DFT results

| crystal | symmetry | case | functional | remark | result | experimental value |
|---|---|---|---|---|---|---|
| Ta3Nb3Si2 | R32 | - | MACE-MPA-0 (machine-learned potential) | without LO-TO splitting | highest optical phonon frequency at Γ 268 cm-1 | - |
| rock-salt CdTe | Fm3̄m, no. 225 | - | SevenNet-0 (machine-learned potential) | - | mean atomic volume 29 Å³ per atom | CdTe (F-43m): volume = 34.01 Å³/atom (diffraction) |
| Ba₂BiTaO₆ | Pmm2, no. 25 | - | DFT (PBE) | - | heat of formation -2.5 eV per atom | - |
| NbW | Cmmm, no. 65 | at 12 gigapascals | PET-MAD-S 1.6 (machine-learned potential) | - | mean atomic volume 16 Å³ per atom | - |
| CSi₇ | R3, no. 146 | biaxially strained by -0.8% in the (0001) plane | DFT (PBEsol) | - | near-Fermi-level density of states (DOS, window half-width ≈ 0.2 eV) 0.147 states/eV per atom; strain energy E_s 1.364 meV/atom; mean in-plane stress σ_∥ (positive = tensile) -1.746 GPa | - |
| SiSn | Fmmm | -2.4% biaxial strain in the (010) plane | PET-OMat-S (machine-learned potential) | - | mean atomic volume 28 Å³ per atom | - |
| MnFeNi₆ | P4/mmm, no. 123 | biaxially strained by +2.4% in the (110) plane | MEAM (force field) | - | mean atomic volume 12 Å³ per atom | - |
| ordered ZnSe₀.₈Te₀.₂ | I4̄m2, no. 119 | - | DFT (PBE) | - | mean atomic volume 25 Å³ per atom | - |
| CaMg2Sb2 | P-3m1 | +0.75% biaxial strain in the (0001) plane | DFT (PBEsol) | without LO-TO splitting | highest optical phonon frequency at Γ 242 cm-1 | - |
| Ge₃N₄ | P6₃/m, no. 176 | at 20 gigapascals | HSE06@PBE | - | calculated direct band gap 4.620 eV | - |
| B2 MnPd | Pm3̄m, no. 221 | - | DFT (PBEsol) | not the ground state; doubtful | avg. Fermi velocity v_F 4.976 10⁵ m/s | - |
| Mg₃MnO₄ | Pm3̄m, no. 221 | biaxially strained by -1% in the (001) plane | DFT (PBEsol) | - | electron effective mass m* 0.34 m_0 | - |
| In6N5P | P3m1 | - | PET-MAD-S 1.6 (machine-learned potential) | - | heat of formation -0.1 eV per atom | - |
| MoP | P6̄m2, no. 187 | - | DFT (PBEsol) | - | near-Fermi-level density of states (DOS, window half-width ≈ 0.2 eV) 0.383 states/eV per atom; avg. Fermi velocity v_F 6.318 10⁵ m/s | - |
| InGaPAs | P3m1 | +2.25% uniaxial strain along [0001] | DFT-LDA | - | lowest optical-branch frequency at the BZ center (negative for an imaginary mode) 56.29 cm-1 | - |
| double perovskite Cs₂KInF₆ | - | under +4.5% shear between [110] and [001] | HSE06@PBE | - | calculated direct band gap 7.669 eV | - |
| C | Fd-3m | at 9 GPa | PET-MAD-S 1.6 (machine-learned potential) | - | mean atomic volume 6 Å³ per atom | C (Fd-3m) at ambient pressure: volume = 5.67 Å³/atom (293 K, diffraction) |
| ordered Sc₀.₆In₀.₄N | C2/m, no. 12 | - | DFT (PBE) | - | minimum first-shell coordination distance d_min of N 2.228 Å; maximum first-shell N–neighbour separation r_max 2.356 Å | - |
| MgAg₂In | Fm3̄m, no. 225 | -4.5% [111] uniaxial strain, lateral dimensions fixed | PBE+D3 | - | uniaxial stress (tension positive) -7.146 GPa | - |
| cubic LaAlO3 | Pm-3m | - | DFT (PBE) | - | mean atomic volume 11 Å³ per atom | volume = 11.11 Å³/atom (diffraction) |
| SnMoS₂Se₂ | - | two-dimensional (2D) nanosheet | r2SCAN meta-GGA | - | E_vac − E_F 5.7 eV | - |
| CuCoAl₂ | Fm3̄m, no. 225 | - | DFT-LDA | - | calculated bandgap energy 0.0 eV | - |
| TiIn | P4/mmm, no. 123 | -0.75% uniaxial strain parallel to [100] | SevenNet-0 (machine-learned potential) | - | mean atomic volume 19 Å³ per atom | - |
| O3-NaNiO₂ | R3̄m, no. 166 | - | r2SCAN meta-GGA | - | mean atomic volume 10 Å³ per atom | NaNiO2 (C2/m): volume = 9.98 Å³/atom (diffraction) |